formula, symmetry, observed, method, incompressibility [GPa]
BaCd₂P₂, P3̄m1, -, r2SCAN+rVV10, 59
YAu₈In, P4/m, -, GGA-PBE, 111
NiGe(BO₃)₂, R3̄, -, r2SCAN+U, 193
Eu₃Pd₄Si₄, Immm, -, r²SCAN, 95
Ba₂Bi₂O₂Se₃, C2/m, -, r2SCAN+rVV10, 44
Rb2NaIrBr6, P-3m1, -, r²SCAN, 10
tetragonal molybdenum monoboride, -, "bulk modulus = 311 GPa (powder, angle-dispersive X-ray diffraction in a diamond anvil cell)", GGA-PBE, 311
ScZrBi, I4/mmm, -, r²SCAN, 80